Computed values

According to DFT-PBEsol, L12 TaCo3 (space group Pm-3m) (-1% uniaxial strain along [001]) has a near-Fermi-level density of states (DOS, window half-width ≈ 0.2 eV) of 0.967 states/eV per atom, a mean Fermi velocity ⟨v$_{F}$⟩ of 2.562 10⁵ m/s, an intraband plasma frequency ω$_{p}$ (isotropic average) of 4.415 eV, an in-plane Drude plasma frequency of 4.426 eV, a bare c-axis plasma frequency ω$_{p}$,c of 4.396 eV and a direction-averaged resistivity scaling figure of merit (ρ$_{0λ}$) of 9.416 10⁻¹⁶ Ω m².
At the DFT-PBEsol level, tetragonal HfS$_{4}$Sn (space group I$\bar{4}$) shows a hole effective mass (harmonic mean over directions) of 0.988 m_e, a VRH shear modulus G of 6.80 GPa, a Young's modulus E in the Hill approximation of 16.97 GPa, an elastic stiffness c11 of 17.34 GPa and an elastic stiffness c12 of 2.62 GPa.
At the rev-vdW-DF2 level, Hf2TiN3 (space group P-3m1) shows a near-Fermi-level density of states (DOS, window half-width ≈ 0.2 eV) of 0.333 states/eV per atom.
According to GFN1-xTB (tight binding), rhombohedral ordered GaP$_{0.75}$As$_{0.25}$ (space group R3m) has a volume of 22.8 Å³ per atom.
At the DFT-PBE level, rhombohedral AsB$_{2}$Sb (space group R3m) ((11$\bar{2}$0)-plane biaxial strain: +4.5%) shows a computed bandgap of 0.35 eV.
At the DFT (r2SCAN) level, cubic perovskite RbZnF3 (space group Pm-3m) shows a volume of 13.9 Å³ per atom. Experiment gives RbZnF3 (P63/mmc) a volume of 14.50 Å³/atom (diffraction).
At the PET-OMat-S (machine-learned potential) level, rock-salt SrSe (space group Fm-3m) (-1.5% biaxial strain in the (001) plane) shows an orientation-averaged phonon thermal conductivity at 300 K of 14.02 W/mK, a basal-plane (⊥ c) lattice thermal conductivity at T = 300 K of 15.34 W/mK, a κ$_{ph}$ ∥ c at 300 K of 11.39 W/mK and an average lattice thermal conductivity of the isotopically pure crystal at 300 K of 14.88 W/mK.
According to DFT-PBEsol, Ruddlesden-Popper Ba$_{2}$O$_{4}$Sn (space group I4/mmm) (uniaxial strain ε = +0.8% along [001]) has a unit-cell edge length a of 4.144 angstrom, a unit cell dimension c of 13.27 angstrom, a theoretical density of 6.668 g/cm3, an average nearest-neighbour interatomic distance of 2.229 angstrom, a minimum first-shell distance around Sn of 2.072 angstrom and a longest Sn bond length in the first coordination shell of 2.081 angstrom. Experiment gives Ba2O4Sn (I4/mmm) a density of 6.4 g/cm³ (nanostructure, experimental, nanocrystalline powder, hydrostatic in toluene). Experiment gives unstrained Ba2O4Sn (I4/mmm) a = 4.13, c = 13.27 Å.
According to DFT (r2SCAN), trigonal ordered Si$_{0.5}$Ge$_{0.5}$ (space group P$\bar{3}$m1) (uniaxial strain ε = +3.6% along [0001]) has a strain energy of 15.76 meV atom⁻¹ and a uniaxial normal stress (compression negative) of 6.530 GPa.
At the DFT-PBE level, CaF2 (space group Fm-3m) shows a volume of 13.9 Å³ per atom. Experiment gives CaF2 (Fm-3m) a volume of 13.59 Å³/atom (diffraction).
At the SevenNet-0 (machine-learned potential) level, tetragonal AlCo$_{2}$Mo (space group P4/mmm) shows an E$_{f}$ of -0.22 eV atom⁻¹.
According to AM05, trigonal C$_{3}$HfZr$_{2}$ (space group P$\bar{3}$m1) has a volume of 12.5 Å³ per atom.
At the SevenNet-0 (machine-learned potential) level, trigonal AlBaGeH (space group P3m1) (uniaxial strain ε = +0.8% along [0001]) shows a strain energy of 0.143 meV atom⁻¹ and a uniaxial normal stress (compression negative) of 0.253 GPa.
At the DFT-PBE level, zinc-blende BN (+1% biaxial strain parallel to (111), zero out-of-plane strain) shows a hole effective mass (harmonic mean over directions) of 0.522 m_e, a strain energy of 3.749 meV atom⁻¹ and an average in-plane stress (σ$_{xx}$ + σ$_{yy}$)/2 (tensile > 0) of 9.840 GPa.
According to DFT (LDA), tetragonal ordered ZnS$_{0.5}$Se$_{0.5}$ (space group P$\bar{4}$m2) ((001)-plane biaxial strain: -2%) has a volume of 19.8 Å³ per atom.
At the AM05 level, rhombohedral KN$_{3}$ (space group R$\bar{3}$m) shows an E$_{f}$ of -0.17 eV atom⁻¹. Experimentally, KN3 (I4/mcm) has a formation enthalpy of -0.33 kcal/mol.
At the DFT-PBEsol level, rock-salt NZr (space group Fm$\bar{3}$m) ((001)-plane biaxial strain: +3.6%) shows a volume of 12.5 Å³ per atom. In the lab, unstrained NZr (Fm-3m) shows a volume of 11.99 Å³/atom (diffraction).
According to DFT-PBEsol, tetragonal ordered In$_{0.5}$Ga$_{0.5}$N (space group P$\bar{4}$m2) (uniaxial strain ε = +1.2% along [001]) has a K$_{0}$ of 157 GPa.
At the DFT (LDA) level, monoclinic ordered MgTe$_{0.5}$Se$_{0.5}$ (space group Cm) shows a volume of 28.6 Å³ per atom.
According to DFT (LDA), ScYGaN3 (space group P3m1) (remark: doubtful: it includes the strain energy of another functional's geometry) has an E$_{f}$ of -1.56 eV atom⁻¹.
According to SevenNet-l3i5 (machine-learned potential), ZrVB2 (space group P4/mmm) has a lowest zone-center optical phonon frequency (negative if imaginary) of 108.1 cm-1.
At the PET-MAD-S 1.6 (machine-learned potential) level, wurtzite MgO (space group P63mc) shows a volume of 11.8 Å³ per atom. When MgO (Fm-3m) is measured, the volume is 9.35 Å³/atom (300 K, diffraction).
At the PET-OMat-S (machine-learned potential) level, tetragonal Al$_{2}$GaN$_{3}$ (space group I4/mmm) (uniaxial strain ε = +2% along [100]) shows an orientation-averaged phonon thermal conductivity at 300 K of 16.74 W/mK, a basal-plane (⊥ c) lattice thermal conductivity at T = 300 K of 18.13 W/mK, a κ$_{ph}$ ∥ c at 300 K of 13.95 W/mK and an average lattice thermal conductivity of the isotopically pure crystal at 300 K of 16.81 W/mK.
According to PW91, WRu2 (space group I4/mmm) has a computed bandgap of 0.00 eV.
According to DFT-PBEsol, tetragonal CuLi (space group P4/mmm) has a near-Fermi-level density of states (DOS, window half-width ≈ 0.4 eV) of 0.324 states/eV per atom and a highest Γ-point phonon frequency of the simulation cell of 471.3 cm-1.
At the DFT-PBEsol level, cubic ordered LiI$_{0.75}$Cl$_{0.25}$ (space group Pm$\bar{3}$m) shows an average high-frequency dielectric constant of 3.983, a polarization-averaged long-wavelength refractive index of 1.996 and an extraordinary minus ordinary refractive index of 0.000.
According to DFT-PBEsol, MoSiC2 (space group R3m) has a Debye temperature (elastic) of 634.9 K.
At the PET-OMAD-S (machine-learned potential) level, tetragonal ordered Sc$_{0.5}$Al$_{0.5}$N (space group P$\bar{4}$m2) ((001)-plane biaxial strain: -1%) shows a volume of 12.2 Å³ per atom.
At the DFT-PBEsol level, trigonal BeSeTeZn (space group P3m1) ((0001)-plane biaxial strain: +1.5%) (remark: without LO-TO splitting) shows a highest Γ-point phonon frequency of 502 cm-1.
At the DFT (LDA) level, rock-salt NSc (space group Fm$\bar{3}$m) shows a volume of 10.9 Å³ per atom. In experiments on it, the volume is 11.46 Å³/atom (diffraction).
At the DFT-PBEsol level, A15 Mo$_{3}$Si (space group Pm$\bar{3}$n) shows a unit-cell edge length a of 4.865 angstrom, a theoretical density of 9.110 g/cm3, an average nearest-neighbour interatomic distance of 2.504 angstrom and a mean interatomic distance between silicon and its 12 nearest neighbouring atoms of 2.720 angstrom. As measured, it has a = 4.89 Å and a density of 8.97 g/cm³ (cubic, theoretical density).
At the PET-OMAD-S (machine-learned potential) level, Heusler AlHfPd$_{2}$ (at 4 GPa) shows a VRH shear modulus G of 28.09 GPa, a Young's modulus E in the Hill approximation of 80.03 GPa, an elastic stiffness c11 of 205.2 GPa, an elastic stiffness c12 of 161.8 GPa, an elastic stiffness c44 of 33.40 GPa and a Poisson's ratio (Hill) of 0.424.